Computed values

Task: estimate the r2SCAN result for Sc3ReO (C2/m).
Answer: bulk modulus B0 132 GPa

Task: estimate the derived from HSE06, and from the study of doping limits (r²SCAN, against HSE06's band edges) result for OsSi2 (Cmce).
Answer: width of the Fermi-level window between the doping limits 1.98 eV

Task: estimate the r²SCAN+rVV10 result for Sb4Te3 (R-3m).
Answer: specific surface energy of the easiest face in its most favourable termination 0.14 J m⁻² and work function Φ for the most stable facet and termination 4.47 eV

Task: estimate the r2SCAN result for a (11-21) slab of Al2CaNi3 (P6/mmm) (no spin).
Answer: surface energy 1.63 J m⁻²

Task: estimate the r²SCAN+rVV10 result for PtSbI (P42/mmc).
Answer: formation energy from the elements -0.38 eV/atom

Task: estimate the PBEsol result for SmOF (R-3m).
Answer: energy to promote an f electron to empty band states (Hubbard-I limit) 7.2 eV

Q: What does r2SCAN give for a (11-22) slab of B4Ce2Ir3Ru3 (P6/mmm)?
A: The surface energy is 2.29 J m⁻².

Q: What does r²SCAN+U give for CrLi3O4 (Pmn2_1)?
A: The magnetization M is 0.12 μB per atom.

Task: estimate the r2SCAN result for Y5Ga2O2 (Imma).
Answer: calculated density 5.15 g cm⁻³, formation energy ΔEcp relative to the most competing phases 111 meV atom⁻¹, cohesion energy 5.24 eV/atom and density of states at the Fermi energy 0.42 per eV per atom

Q: What does r2SCAN give for the (01-1) surface of Na6UMo4O18 (P-1)?
A: The surface energy is 0.31 J m⁻².

Task: estimate the r²SCAN+rVV10 result for Sc2Hf3Ge4 (Pnma) (remark: the magnetic order is undecided).
Answer: magnetization M 0.09 μB per atom

Q: What does r²SCAN+rVV10 give for BaO6Ta2 (P-31m)?
A: The bulk modulus B0 is 100 GPa.

Q: What does r²SCAN+rVV10 give for Cu(C5H3O2N2)(N3) (C2/c)?
A: The interlayer sliding barrier is 9.85 meV/Å² and the barrier height for layer gliding (at the higher-barrier gap where there are two) is 9.85 meV/Å².

Q: What does r2SCAN give for CaZn2F6 (Pnma)?
A: The formation energy from the elements is -3.13 eV/atom.

Q: What does r²SCAN+rVV10 give for a (21-30) slab of Ag5Ga (P-62m)?
A: The surface energy is 1.22 J m⁻².

Q: What does r²SCAN+rVV10 give for AsNi2Te2 (P6_3/mmc)?
A: The V/N is 19.9 Å^3/atom.

Task: estimate the r2SCAN result for interstitial beryllium in Ge4Ti5 (Pnma).
Answer: binding energy Eb of one inserted Be atom -1.48 eV, volume change on inserting one Be atom 8.5 Å³ and Δμ_tot of the cell upon incorporation of a single Be atom 0.00 Bohr magnetons

Q: What does r²SCAN+rVV10 give for a (100) slab of PtSeSn (P2_13)?
A: The valence band maximum below the vacuum level is 5.22 eV.

Q: What does r2SCAN give for a (112) slab of Al2Au2Na (P4/nmm)?
A: The surface energy is 0.79 J m⁻².

Task: estimate the r2SCAN result for a (1-10) slab of Cu2Se2SnTe2Zn (P1) (remark: may be polar).
Answer: surface energy 0.41 J m⁻²

Q: What does r2SCAN give for Cd4Zr3 (I4/mmm)?
A: The magnetization M is 0.00 μB per atom.

Q: What does r²SCAN+rVV10 give for Ge2Se6Si (Ibam)?
A: The calculated density is 4.39 g cm⁻³, the formation energy ΔEcp relative to the most competing phases is 52 meV atom⁻¹ and the cohesion energy is 3.56 eV/atom.

Task: estimate the r²SCAN+rVV10 result for NaSn3Te4 (Cmmm).
Answer: formation energy from the elements -0.43 eV/atom

Task: estimate the r2SCAN result for Sr2SnO4 (P42/ncm).
Answer: V/N 14.9 Å^3/atom

Task: estimate the r2SCAN result for Gd3SbO3 (C2/m).
Answer: magnetization M 0.00 μB per atom

Task: estimate the r²SCAN+rVV10 result for a (11-1) slab of Ni2O9V4 (Cc).
Answer: surface energy 1.58 J m⁻²

Q: What does r²SCAN+rVV10 give for alpha-F4PbSn?
A: The calculated density is 7.12 g cm⁻³, the formation energy ΔEcp relative to the most competing phases is -6 meV atom⁻¹ and the cohesion energy is 4.21 eV/atom.
Experimentally, it has a density of 6.57 g/cm³ (tetragonal, X-ray density).

Q: What does r²SCAN+rVV10 give for Ag2HgPbSSe3 (Cm)?
A: The magnetization M is 0.00 μB per atom.

Task: estimate the r2SCAN result for ZrIr2Zn (Fm-3m).
Answer: V/N 15.6 Å^3/atom

Q: What does HSE06 give for As2Rb2Sn (Ibam)?
A: The calculated minimum direct band gap is 1.87 eV.

Task: estimate the r²SCAN+rVV10 result for hcp Y (P6_3/mmc) (no spin).
Answer: V/N 33.0 Å^3/atom
As measured, Y (P63/mmc) has a volume of 33.01 Å³/atom (diffraction).

Task: estimate the r2SCAN result for Al5Ca (P6/mmm).
Answer: formation energy from the elements -0.14 eV/atom